Simulation summary

In the lab, GdS2 (P21/c) shows a = 7.926 Å (diffraction, on the paper's own axes). In the lab, GdS2 (phase not stated) shows a density of 5.98 g/cm³ (x-ray). PBEsol gives gadolinium disulfide in P21/c a lattice constant a of 7.865 Å, a lattice constant b of 3.879 Å, a lattice constant c of 7.764 Å, a density of 6.207 g/cm³, a mean distance to the nearest neighbour of 2.554 Å and a β of the conventional cell of 90.02 °.
SCAN gives CoRuSi4 in R-3m a density of states within about 0.4 eV of the Fermi level of 0.374 states/eV per atom.
PBEsol+SOC gives CrPd3 in I4/mmm (-2.4% biaxial strain in the (001) plane) a magnetic moment of 0.64 μB/atom.
Experiment gives HfTe2 (P-3m1) a = 3.951, c = 6.658 Å. r2SCAN+D3(BJ) gives 1T-HfTe2 in P-3m1 a mean distance to the nearest neighbour of 2.878 Å, a lattice constant a of 3.968 Å, a lattice constant c of 6.755 Å and a mean distance from the Te site to its 3 nearest neighbours of 2.878 Å.
SevenNet-0 (machine-learned potential) predicts that Cu5Pt in C2/m has a lowest optical phonon at the zone centre (negative if imaginary) of 80.93 cm⁻¹.
rev-vdW-DF2 predicts that NbS3Se5W3 in P3m1 (+2% biaxial strain in the (0001) plane) has a density of states within about 0.4 eV of the Fermi level of 0.257 states/eV per atom, an energy relative to the unstrained cell of 10.83 meV/atom and a mean in-plane stress, positive in tension of 4.408 GPa.
SCAN+rVV10 gives MnP-type vanadium monosulfide (-1.6% uniaxial strain along [100]) a density of states within about 0.2 eV of the Fermi level of 0.842 states/eV per atom.
HSE06 gives GeN8Si2Sn3 in Cm (at 10 GPa) an electron effective mass of 0.32 m_e.
PBEsol gives GaMgPt in P-62m a density of states within about 0.2 eV of the Fermi level of 0.377 states/eV per atom and an energy relative to the I4mm structure of -80.32 meV/atom.
In the lab, unstrained CeNi (Cmcm) shows a band gap of 0 eV (a metal, no gap). r2SCAN predicts that CeNi in Cmcm (+1% uniaxial strain along [010], other dimensions held) has a theoretical band gap of 0.00 eV.
PBEsol predicts that Hf4ZnGaN2 in P-6m2 (+3% uniaxial strain along [11-20]) has a volume of 15.3 Å³/atom.
WC gives Hf2N4TiZr in C2/m (+2% uniaxial strain along [100]) a density of states within about 0.2 eV of the Fermi level of 0.363 states/eV per atom.